According to DFT (PBE), monoclinic GeIn$_2$O$_7$Sn (Cm) (remark: doubtful) has a lattice constant a of 6.709 Å.

At the DFT (PBEsol) level, stannite CdCu$_2$Se$_4$Sn (I$\bar{4}$2m) shows a lattice constant a of 5.813 Å, a lattice constant c of 11.41 Å, a density of 5.808 g/cm³ and a mean distance to the nearest neighbour of 2.451 Å. In the lab, CdCu2Se4Sn (I-42m) shows a = 5.814 Å (tetragonal) and a density of 5.75 g/cm³ (tetragonal).

According to DFT (PBEsol), rhombohedral BiFe$_2$O$_6$Ti (R3) has a lattice constant a of 5.270 Å, a lattice constant c of 14.06 Å, a density of 6.846 g/cm³ and a mean distance to the nearest neighbour of 1.984 Å.

According to DFT (PBEsol), hexagonal BaY$_2$Zr (P$\bar{6}$m2) (+0.5% uniaxial strain along [1-100]) has a lattice constant a of 3.542 Å, a lattice constant c of 11.80 Å, a density of 5.285 g/cm³, a mean distance to the nearest neighbour of 3.323 Å, a shortest distance from Ba to its first shell of neighbours of 3.522 Å and a longest distance from Ba to its first shell of neighbours of 3.930 Å.

At the DFT (PBE) level, monoclinic AlGa$_3$N$_6$Sc$_2$ (Cm) (at 6 GPa) shows a lattice constant a of 9.487 Å, a lattice constant b of 4.372 Å, a lattice constant c of 6.051 Å, a density of 5.729 g/cm³, a mean distance to the nearest neighbour of 2.077 Å and a shortest distance from N to its first shell of neighbours of 2.027 Å.

At the DFT (PBEsol) level, rhombohedral Co$_3$Ta (R$\bar{3}$m) (at 10 GPa) shows a lattice constant a of 5.032 Å, a lattice constant c of 18.30 Å, a density of 13.32 g/cm³, a mean distance to the nearest neighbour of 2.431 Å, a shortest distance from Co to its first shell of neighbours of 2.376 Å and a longest distance from Co to its first shell of neighbours of 2.656 Å. Experimentally, Co3Ta (α, Cu3Au type, Pm-3m) at ambient pressure has a density of 12.25 g/cm³ (X-ray density, metastable phase, X-ray diffraction). Experimentally, Co3Ta (R-3m) at ambient pressure has a = 5.186, c = 18.87 Å (diffraction).

According to DFT (PBEsol), rhombohedral Co$_3$GeRuSi$_3$ (R3) has a lattice constant a of 6.351 Å, a lattice constant c of 7.927 Å, a density of 7.821 g/cm³, a mean distance to the nearest neighbour of 2.328 Å, a shortest distance from Si to its first shell of neighbours of 2.317 Å and a longest distance from Si to its first shell of neighbours of 2.878 Å.

According to DFT (PBE), monoclinic CuF$_4$Na$_2$ (P2$_1$/c) (+2% uniaxial strain along [010]) has a lattice constant a of 3.343 Å, a lattice constant b of 9.615 Å, a lattice constant c of 5.688 Å, a density of 3.375 g/cm³, a mean distance to the nearest neighbour of 2.054 Å and a shortest distance from Na to its first shell of neighbours of 2.319 Å. As measured, CuF4Na2 (P21/c) has a = 3.267 Å (single crystal, single-crystal X-ray diffraction, on the paper's own axes).

According to DFT (PBE), tetragonal O$_3$W (P$\bar{4}$2$_1$m) has a lattice constant a of 7.652 Å, a lattice constant c of 3.921 Å, a density of 6.707 g/cm³ and a mean distance to the nearest neighbour of 1.810 Å. In experiments on O3W (P21/c), the density is 7.16 g/cm³.

According to DFT (PBEsol), orthorhombic S$_2$Zr (Pca2$_1$) (-0.75% uniaxial strain along [100]) has a lattice constant a of 6.328 Å, a lattice constant b of 6.031 Å, a lattice constant c of 6.099 Å, a density of 4.433 g/cm³, a mean distance to the nearest neighbour of 2.510 Å and a shortest distance from Zr to its first shell of neighbours of 2.462 Å. In experiments on unstrained S2Zr (P-3m1), the density is 3.82 g/cm³ (pycnometry).

At the DFT (PBEsol) level, cubic AgInPdTi (F$\bar{4}$3m) (at 4 GPa) shows a lattice constant a of 6.387 Å, a density of 9.609 g/cm³, a mean distance to the nearest neighbour of 2.766 Å and a mean distance from the Ti site to its 8 nearest neighbours of 2.766 Å.

At the DFT (PBEsol) level, trigonal Pb$_3$Se$_2$Te (P$\bar{3}$m1) (+0.75% biaxial strain in the (0001) plane) shows a lattice constant a of 4.423 Å, a lattice constant c of 10.67 Å, a density of 8.330 g/cm³, a mean distance to the nearest neighbour of 3.090 Å, a shortest distance from Se to its first shell of neighbours of 3.066 Å and a longest distance from Se to its first shell of neighbours of 3.071 Å.